DFT results

* HfZrO4 in I41/a, #88, neutral oxygen vacancy (V_{O}), relative to the pure elements, supercell of 24 atoms: DFT-r2SCAN formation energy 6.50 eV
* Ba2CaWO6 in I4/m, #87, neutral calcium vacancy (V_{Ca}), 40 atoms per supercell: DFT-PBE calculated widest DOS gap near the Fermi level EF 3.062 eV, calculated gap between the highest occupied and lowest unoccupied levels 0.000 eV [experiment: undoped Ba2CaWO6 (I4/m): optical gap = 3.6 eV (at room temperature, from the onset of optical absorption)]
* Cs3KPb2O6 in Pm, #6: PBE+D3 effective mass of electrons 0.45 m_0
* 3R-WS2 in R3m, #160, 2D sheet, 2-layer-thick film: DFT-PBEsol calculated Eg^dir 1.810 eV [experiment: bulk WS2 (3R, R3m): smallest direct gap = 2.06 eV (77 K, A exciton transition energy, exciton binding not added)]
* W2MoSi6 in Fmmm, #69, (100) slab, 9.1 Å thick film: DFT-r2SCAN specific surface energy 2.38 J m-2
* FeOCl in Pmmn, #59, 2D sheet, 2-layer-thick film: rev-vdW-DF2 work function 6.59 eV
* Fe2Co2PdPtMnNi in R3m, #160: r2SCAN+rVV10 (remark: doubtful: it includes the strain energy of another functional's geometry) E_form -0.03 eV atom⁻¹
* NbWSe4 in Pmn21, #31, 2D sheet, 2-layer-thick film: DFT (LDA) work function 5.84 eV
* Cs6AuCuO2 in P-6m2, neutral Cs vacancy (site 2 of 2), 30-atom cell, from the pure elements: DFT-PBEsol formation energy 2.27 eV
* vacancy-ordered double perovskite K2PtBr6 in Fm-3m, Te substituting for Br, 1 in 24: DFT (LDA) calculated gap between the highest occupied and lowest unoccupied levels 0.000 eV
* wurtzite CdS in P63mc, #186, (10-10) slab, 3.6 Å thick film: revPBE (remark: doubtful: it includes the strain energy of another functional's geometry) specific surface energy 0.25 J m-2
* ZnCdS2 in P-4m2, #115: B3LYP calculated VBM–CBM gap 3.02 eV
* Hf3SiO8 in Cmmm, #65, (100) slab, 9.9 Å thick film: BLYP conduction band minimum below the vacuum level 4.42 eV
* Cd4SO3 in P-43m, #215: PBE+D3(BJ) bulk modulus B 90 GPa
* α-SnO, 2D sheet, 5-layer-thick film: rev-vdW-DF2 mean nearest-neighbour distance 2.245 Å, out-of-plane distance between the outermost atoms 21.86 Å, mean interlayer spacing ⟨d⟩ 4.880 Å
* GaAl5N6 in Cm, #8, neutral gallium on the aluminum site (Ga_{Al}) (site 2 of 5), relative to the pure elements, supercell of 36 atoms: PBE+D3(BJ) (remark: doubtful: it includes the strain energy of another functional's geometry) formation energy 1.92 eV
* ScS, film, in (110) orientation,, approximately 9 Å thick, with La on the outermost Sc sites: rVV10 work function 3.03 eV
* Ti2Nb2CN3 in I4/mmm, #139, tungsten on the niobium site (W_{Nb}), 1/8 substitution: DFT-PBEsol substitutional energy 1.89 eV
* chalcopyrite CuAlTe2, (110) slab, 8.5 Å thick film: PET-OMat-S (machine-learned potential) specific surface energy 0.32 J m-2
* HfVS4 in C2/m, #12, 2D sheet, 2-layer-thick film: PBE+D3(BJ) magnetic moment per atom 0.17 μB per atom
* Li2GeO3 in Cmc21, #36, (100) slab, 14.4 Å thick film: HSE06@PBE conduction band minimum below the vacuum level 1.98 eV
* YGaAl2O6 in R32, #155: DFT-PBE lattice parameter along the a axis 5.167 Å, unit-cell parameter c 27.56 Å, theoretical density 4.825 g/cm³, mean nearest-neighbour distance 1.957 Å, Y–neighbour distance averaged over the 6 closest atoms 2.205 Å
* BaAg2SnS4 in I222, #23, (010) slab, 3.6 Å thick film: WC calculated Eg^dir 2.055 eV
* HfTi2TaSi8 in Pm, #6, neutral silicon vacancy (V_{Si}) (site 4 of 8), 24 atoms per supercell: DFT-PBE electronic DOS in a window of about ±0.4 eV centered on the Fermi energy 0.303 states/eV per atom
* Sc2SeTe2, neutral selenium on the tellurium site (Se_{Te}) (6-fold site) in a sheet, 35 atoms per supercell: HSE03 (remark: doubtful) VBM depth below vacuum 5.74 eV
* ZrSnS4 in Imma, (110) surface, 7.6 Å film: HSE06@PBE conduction band minimum below the vacuum level 4.80 eV
* HfZr2N3 in Pmmn: DFT-PBE lattice parameter along the a axis 3.232 Å, unit-cell parameter b 4.577 Å, unit-cell parameter c 9.719 Å, theoretical density 9.307 g/cm³, mean nearest-neighbour distance 2.270 Å, minimum nearest-neighbour distance 2.248 Å
* ScZrGa2Ge2 in Amm2, #38, (010) slab, 7.7 Å thick film: DFT (LDA) calculated VBM–CBM gap 0.00 eV
* K3TaSb2O9 in Cmmm, #65: HSE06@PBE calculated VBM–CBM gap 2.23 eV
* ZrSe2 in P21/c, #14, nitrogen on the selenium site (N_{Se}) (4-fold site), 1/16 substitution: MACE-MPA-0 (machine-learned potential) substitutional energy 0.64 eV
* orthorhombic CsPbBr3 in Pnma, #62, (010) slab, 4.5 Å thick film: DFT-HSE06 conduction band minimum below the vacuum level 2.22 eV
* MgZnTe2 in P3m1, #156: HSE06@PBE calculated VBM–CBM gap 2.18 eV